crystal, symmetry, case, method, result, experimental value
CeNi2, Fd-3m, -, PBE, formation energy -0.37 eV atom⁻¹, -
NaLiWCl6, Pmmm, -, r2SCAN+rVV10, calculated electronic band gap 0.49 eV, -
Rb2PaTaSe6, P63mc, -, HSE06, calculated Eg (direct) 0.38 eV; calculated fundamental gap including spin–orbit effects 0.35 eV, -
RbNa2Zn3As3, P63/mcm, element: Na, "PBEsol, harmonic", one-dimensional root mean square displacement of sodium atoms at 298 K (PBEsol) 0.196 Å, -
RbCuO, Cmcm, -, r2SCAN+rVV10, volume 22.9 Å3/atom, RbCuO (I4/m): volume 22.12 Å³/atom (diffraction)
Ba2Pt3Si5, Ibam, -, PBE, formation energy -0.72 eV atom⁻¹, -
Li2V2O5(SO4), Cm, no spin, r2SCAN+U, volume 13.9 Å3/atom, -
Mn4AuAl, P4/mmm, -, r2SCAN, volume 15.1 Å3/atom, -
HfMoO4(TeO3), P3, -, r2SCAN+D4, calculated offset of the lowest direct gap above the band gap Eg in a free-standing single layer 0.05 eV; ionisation energy of a free-standing layer 7.64 eV; vacuum level difference across the freestanding monolayer 3.47 eV; calculated band gap increase from bulk to freestanding monolayer 0.20 eV; areal magnetization of an isolated monolayer 0 μB per nm², -
Sr3GeH2, Cmcm, -, r2SCANh, calculated Eg (direct) 0.99 eV; theoretical density 3.67 g/cm3; E_hull (compound itself excluded from the hull) 49 meV/atom, -
LuPtAs, P63/mmc, -, PBE, volume 19.7 Å3/atom, -
TbCoGa5, P4/mmm, -, PBE, formation energy -0.46 eV atom⁻¹, -
ordered ZnTe0.75S0.25, Pmn21, -, r2SCAN+rVV10, theoretical density 5.47 g/cm3; E_hull (compound itself excluded from the hull) 28 meV/atom; E_coh 2.78 eV atom⁻¹, -
LiLaS2, Pnma, -, r2SCAN, theoretical density 3.96 g/cm3; E_coh 5.00 eV atom⁻¹, -
TlCrCl3, P3121, -, r2SCAN+U, total magnetic moment per atom 0.80 μB per atom, -
SF4, Fdd2, -, r2SCAN+D4, volume 15.2 Å3/atom, -
SrFeF6, C2/m, -, r2SCAN+U, theoretical density 4.16 g/cm3, -
RbBaCl3, Pnma, -, PBE, formation energy -2.34 eV atom⁻¹, -
MgB2H2, P-3m1, -, PBE, G 102 GPa; Young modulus 240 GPa, -
Ca3PN, Pm-3m, -, PBE, formation energy -1.03 eV atom⁻¹, -
chalcopyrite AgAlSe2, -, -, r2SCAN+rVV10, theoretical density 5.01 g/cm3; E_hull (compound itself excluded from the hull) -44 meV/atom; E_coh 3.79 eV atom⁻¹, "density 5.07 g/cm³ (chalcopyrite, X-ray)"
KLuO2, R-3m, -, HSE06, calculated Eg (direct) 5.43 eV, -
Y2Bi2Te3, R-3m, -, HSE06, calculated electronic band gap 0.00 eV, -
monoclinic Sc2O3, -, -, HSE06, volume 11.0 Å3/atom, Sc2O3 (Ia-3): volume 11.92 Å³/atom (diffraction)
PaZrAs2, R-3m, -, r2SCAN, compression modulus 115 GPa, -
NaBaSb, P4/nmm, -, r2SCAN, volume 35.6 Å3/atom, -
Eu2NiWO6, I4/m, -, r2SCAN, volume 12.1 Å3/atom, -
Pb2ZnTeO6, Fm-3m, -, r2SCAN, volume 12.8 Å3/atom, -
Rb3Mo2F9, R3m, -, r2SCAN+U, maximum magnetic moment on an individual atom 1.59 μB; saturation magnetization 0.00 T; energetic preference for ferromagnetism over the lowest-lying alternative ordering -87 meV per magnetic atom, -
Mn2Co3Sb, P-3m1, -, r2SCAN, theoretical density 8.89 g/cm3; E_coh 4.03 eV atom⁻¹; Fermi-level density of states 0.29 per eV per atom, -
BaFeF4, Cmc21, -, r2SCAN+U, theoretical density 4.89 g/cm3; E_hull (compound itself excluded from the hull) -4 meV/atom, density 4.74 g/cm³
Ni2CuGa4, P4/mmm, -, r2SCAN, G 47 GPa; Young modulus 127 GPa, -